Within LAK, BrFeO5Te2 (space group P2_1/c, monoclinic) is found to have a cell length a of 13.629 Å, a b-axis length of 6.671 Å, a c of 14.667 Å and an angle between the a and c axes of 107.47 degrees.
In experiments on LuSi (Cmcm), a = 4.15, c = 3.75 Å (on the paper's own axes). Within OFR2, LuSi (space group Cmcm, orthorhombic) is found to have a cell length a of 4.112 Å, a b-axis length of 10.187 Å and a c of 3.737 Å.
Measurements on IrMn3 (Pm-3m) find a = 3.778 Å (L12 ordered cubic). L12 IrMn3 was studied in OFR2, where its cell length a equals 3.660 Å.
When Ba3O13V4 (C2/c) is measured, a = 16.107, b = 8.949, c = 10.171 Å (powder XRD, on the paper's own axes). Ba3O13V4 (space group C2/c, monoclinic) was studied in DFT-HSE06, where its cell length a equals 15.832 Å, its b-axis length equals 8.953 Å, its c equals 10.303 Å and its angle between the a and c axes equals 110.15 degrees.
When HoN (Fm-3m) is measured, a = 4.874 Å (NaCl type). HoN (space group Fm-3m) was studied in DFT-PBEsol, where its cell length a equals 4.820 Å.
As measured, BiCu3S3 (P212121) has a = 6.716, b = 7.723, c = 10.395 Å (diffraction, on the paper's own axes). wittichenite BiCu3S3 was studied in HSE06+D3, where its cell length a equals 6.406 Å, its b-axis length equals 7.436 Å and its c equals 10.409 Å.
In experiments on CaWO4 (I41/a), a = 5.25, c = 11.39 Å (scheelite). CaWO4 (space group I41/a) was studied in r2SCAN+D4, where its cell length a equals 5.242 Å and its c equals 11.334 Å.
In experiments on BaFeSi4O10 (P4/ncc), a = 7.52, c = 16.08 Å. BaFeSi4O10 (space group P4/ncc) was studied in r2SCANh, where its cell length a equals 7.524 Å and its c equals 16.165 Å.
Measurements on AlNb3 (Pm-3n) find a = 5.198 Å. Within B3LYP, A15 AlNb3 (space group Pm-3n, cubic) is found to have a cell length a of 5.208 Å.
Experimentally, CdIn2O4 (Fd-3m) has a = 9.167 Å (spinel). Within optB88-vdW, cubic spinel CdIn2O4 is found to have a cell length a of 9.274 Å.
FeGe3K2Se8 (space group P2_1, monoclinic) was studied in PBE+D3 (remark: D3 may have made this false), where its cell length a equals 7.380 Å, its b-axis length equals 12.042 Å, its c equals 17.482 Å and its angle between the a and c axes equals 96.10 degrees.
Experiment gives Cu12S13Sb4 (I-43m) a = 10.327 Å (tetrahedrite). tetrahedrite Cu12S13Sb4 was studied in DFT-HSE06, where its cell length a equals 10.400 Å.
Experiment gives BiClO (P4/nmm) a = 3.883, c = 7.347 Å (tetragonal). matlockite-type BiClO was studied in HSE06+D3, where its cell length a equals 3.854 Å and its c equals 7.255 Å.
When ZnS (F-43m) is measured, a = 5.409 Å (zincblende, pure end member of linear composition fit). Within DFT-PBE, zinc-blende ZnS (space group F-43m) is found to have a cell length a of 5.446 Å.
Within r2SCAN+rVV10, KP3Si2 (space group C2/c, monoclinic) is found to have a cell length a of 10.137 Å, a b-axis length of 10.136 Å, a c of 20.989 Å and an angle between the a and c axes of 96.91 degrees.
As measured, CrF3 (R-3c) has a = 4.989, c = 13.219 Å (VF3 type). Within r2SCANh, CrF3 (space group R-3c, rhombohedral) is found to have a cell length a of 4.945 Å and a c of 13.235 Å.
Experiment gives CrO2 (P42/mnm) a = 4.41, c = 2.91 Å (tetragonal). Within DFT (LDA), rutile-type CrO2 is found to have a cell length a of 4.352 Å and a c of 2.856 Å.
Experiment gives MgNi3C (Pm-3m) a = 3.806 Å (cubic antiperovskite, powder). MgNi3C (space group Pm-3m) was studied in DFT-PBEsol, where its cell length a equals 3.772 Å.
Experimentally, I5Nb (P-1) has a = 7.591, b = 10.322, c = 6.977 Å (X-ray diffraction, on the paper's own axes). I5Nb (space group P-1, triclinic) was studied in DFT-r2SCAN, where its cell length a equals 7.259 Å, its b-axis length equals 7.837 Å, its c equals 10.588 Å, its unit-cell parameter α equals 109.21 degrees, its angle between the a and c axes equals 91.11 degrees and its γ equals 116.08 degrees.
Measurements on V2O5 (Pmmn) find a = 3.562 Å (12 K, X-ray powder diffraction, on the paper's own axes). alpha-V2O5 (space group Pmmn) was studied in revPBE (remark: it relaxed far from the starting structure), where its cell length a equals 3.602 Å, its b-axis length equals 11.414 Å and its c equals 6.743 Å.
When PbTe3Tl4 (I4/mcm) is measured, a = 8.84, c = 13.06 Å (tetragonal). PbTe3Tl4 (space group I4/mcm, tetragonal) was studied in BLYP, where its cell length a equals 9.284 Å and its c equals 14.194 Å.
Ba2Cu3NaS5 (space group C2/m, monoclinic) was studied in DFT-PBE, where its cell length a equals 16.612 Å, its b-axis length equals 5.567 Å, its c equals 10.418 Å and its angle between the a and c axes equals 98.45 degrees.
Experiment gives CeN (Fm-3m) a = 5.044 Å (B1). Within vdW-DF3-opt2, rock-salt CeN is found to have a cell length a of 5.027 Å.
In the lab, CdGeP2 (I-42d) shows a = 5.741, c = 10.775 Å (chalcopyrite, 298 K). chalcopyrite CdGeP2 (space group I-42d) was studied in vdW-DF-cx, where its cell length a equals 5.738 Å and its c equals 10.829 Å.
When MnTe2 (Pa-3) is measured, a = 6.95 Å (C2 (pyrite type), diffraction). Within DFT (LDA), pyrite-type MnTe2 is found to have a cell length a of 6.271 Å.
Measurements on CCaO3 (Pnma) find a = 4.95 Å (oP20, on the paper's own axes). aragonite CCaO3 was studied in PBE0, where its cell length a equals 5.760 Å, its b-axis length equals 4.962 Å and its c equals 7.967 Å.
As measured, Cu2ZnGeSe4 (I-42m) has a = 5.61, c = 11.047 Å (stannite, 300 K). Within DFT-r2SCAN, stannite Cu2ZnGeSe4 (space group I-42m) is found to have a cell length a of 5.583 Å and a c of 11.201 Å.
In experiments on Sr3Ga3TaSi2O14 (P321), a = 8.293, c = 5.077 Å (single crystal, single-crystal X-ray diffraction). Sr3Ga3TaSi2O14 (space group P321) was studied in r2SCAN0, where its cell length a equals 8.267 Å and its c equals 5.054 Å.
Within AM05, chalcopyrite AgFeSe2 is found to have a cell length a of 5.794 Å and a c of 10.872 Å.
In experiments on SiTh (Pnma), a = 7.88, b = 4.15, c = 5.89 Å (diffraction, on the paper's own axes). FeB-type SiTh was studied in LAK, where its cell length a equals 8.037 Å, its b-axis length equals 4.160 Å and its c equals 5.982 Å.
Experimentally, BW (I41/amd) has a = 3.115, c = 16.93 Å (α, MoB type). Within r2SCANh, α-BW (space group I4_1/amd, tetragonal) is found to have a cell length a of 3.121 Å and a c of 16.885 Å.
Experimentally, Co2Ta (Fd-3m) has a = 6.752 Å (C15). C15 Co2Ta (space group Fd-3m, cubic) was studied in revPBE+D3, where its cell length a equals 6.643 Å.